SnGeSTe [Pm], -1% biaxial strain in the (100) plane
functional: optB86b-vdW
V/N: 27.6 Å³ per atom

cubic GaNi2Ta [Fm-3m]
functional: DFT-PBEsol
V/N: 12.9 Å³ per atom
measured: volume = 13.05 Å³/atom (diffraction)

trigonal Al3AuP4 [P3m1]
functional: PET-OMat-S (machine-learned potential)
V/N: 21.1 Å³ per atom

ZrGeO4 [I41/a], -0.75% biaxial strain in the (001) plane
functional: DFT-HSE06
V/N: 10.3 Å³ per atom
measured: unstrained ZrGeO4 (I41/a): volume = 10.41 Å³/atom (diffraction)

orthorhombic ZnPt2La2 [Immm]
functional: DFT-PBEsol
V/N: 22.0 Å³ per atom

tetragonal Pb4NiIr [P4/mmm]
functional: OFR2
V/N: 23.3 Å³ per atom

orthorhombic SrLaSb2As2 [Amm2]
functional: MACE-MPA-0 (machine-learned potential)
V/N: 28.5 Å³ per atom

hexagonal PdYP [P63/mmc]
functional: WC
V/N: 18.5 Å³ per atom

hexagonal Sn2InTi6 [P-62m]
functional: HSE12s
V/N: 18.7 Å³ per atom

orthorhombic Al4PtRh3 [Pmmm], under 1.5 GPa
functional: MACE-MPA-0 (machine-learned potential)
V/N: 13.7 Å³ per atom

cubic NiSc [Pm-3m]
functional: r²SCAN-L
V/N: 15.7 Å³ per atom
measured: volume = 15.94 Å³/atom (diffraction)

Lu6AlGaN2 [Fm-3m]
functional: DFT-r2SCAN
V/N: 19.4 Å³ per atom